DFT results

compound & symmetry & method & remark & bulk modulus [GPa] & experiment \\
\hline
GaNiP & F$\bar{4}$3m & SOGGA11 & - & 109 & - \\
AlAs$_{3}$In$_{5}$P$_{3}$ & P3m1 & PET-MAD-S 1.6 (machine-learned potential) & - & 62 & - \\
Ir$_{2}$Rh & Immm & PET-OMAD-S (machine-learned potential) & - & 356 & - \\
Bi$_{2}$KMg$_{2}$Na & P4mm & DFT-PBEsol & - & 22 & - \\
Cd$_{2}$HgMg$_{2}$Te$_{5}$ & R3m & PET-OMAD-S (machine-learned potential) & - & 38 & - \\
GePt$_{2}$SiZr$_{2}$ & R3m & DFT-PBEsol & - & 163 & - \\
NaCl-type HNa & - & PET-OMAD-S (machine-learned potential) & - & 22 & bulk modulus = 19 GPa (NaCl) \\
PdBaAs & P-6m2 & DFT-PBEsol & - & 68 & - \\
GePtS$_{2}$Se & C2/m & r2SCAN+rVV10 & - & 30 & - \\
Mg$_{4}$PbSeTe$_{4}$ & I4/mmm & PET-MAD-S 1.6 (machine-learned potential) & - & 46 & - \\
TiVW$_{6}$ & P4/mmm & PET-MAD-S 1.6 (machine-learned potential) & - & 215 & - \\
AlNb & P$\bar{6}$m2 & DFT-r2SCAN & - & 148 & - \\
Ba2Y2O5 & C2/m & MACE-MPA-0 (machine-learned potential) & - & 97 & - \\
Cl$_{4}$K$_{2}$Ni & P4/mmm & PET-OMAD-S (machine-learned potential) & - & 14 & - \\
Al$_{2}$CuIr$_{2}$NiTi$_{2}$ & P$\bar{4}$m2 & DFT-PBEsol & - & 203 & - \\
AlI$_{6}$Rh & C2 & rVV10 & - & 20 & - \\
InTe & Pnnm & DFT-PBEsol & - & 49 & InTe (I4/mcm): bulk modulus = 28.7 GPa (high-pressure diffraction) \\
La5Ag & P4/mmm & optB88-vdW & - & 32 & - \\
Ag2HgO4 & I41/a & DFT-PBEsol & - & 109 & - \\
KLiS & P4/nmm & PET-OMAD-S (machine-learned potential) & - & 29 & - \\
AtSY & P2$_{1}$/m & DFT (LDA) & - & 20 & - \\
NVW & C2/m & DFT-PBEsol & - & 315 & - \\
KAgZnS2 & P2/c & DFT-PBEsol & doubtful: it relaxed to a cell whose proportions differ from the given one's by over 8% & 23 & - \\
Al$_{3}$LaSc$_{2}$ & P4/mmm & DFT-PBEsol & - & 70 & - \\